Calculated properties

Q: What does r2SCAN give for NaLiPtBi (space group F-43m)?
A: The formation energy is -0.4 eV per atom.

Q: What does PBEsol+DMFT at 600 K, paramagnetic give for La$_2$Mn$_2$O$_3$Se$_2$ (space group #139)?
A: The largest instantaneous local moment along one axis by DMFT is 4.79 μB, the paramagnet's largest lasting local moment along one axis by DMFT is 4.8 μB and the gap of the paramagnet by DMFT is 3.1 eV.
In experiments on it, the optical gap is 1.38 eV (powder, absorption onset).

Q: What does r2SCAN give for Ca$_2$IrH$_5$ (space group #129)?
A: The net magnetic moment is 0.0 μB per atom.

Task: estimate the PBE result for NpPtB$_2$ (space group #166).
Answer: largest atomic moment 3.58 μB, magnetisation 0.66 T, size of the spin polarisation at Fermi level 83 % and lead of parallel spins over the best other order 24 meV per magnetic atom

Q: What does r2SCAN give for KLiV2O6 (space group I-4)?
A: The density is 2.59 g/cm³, the energy above competing phases is 40 meV/atom and the cohesive energy is 5.39 eV/atom.

Q: What does r2SCAN give for PbGeS3 (space group P21/c)?
A: The density is 4.59 g/cm³, the energy above competing phases is 15 meV/atom and the cohesive energy is 3.64 eV/atom.
When it is measured, the density is 5.05 g/cm³ (monoclinic).

Q: What does r2SCAN+D4 give for diantimony tritelluride (Sb$_2$Te$_3$) (space group #83)?
A: The net magnetic moment is 0.0 μB per atom.

Q: What does r2SCAN+rVV10 give for Pb2MnTe2I2 (space group R-3m)?
A: The formation energy is -0.6 eV per atom.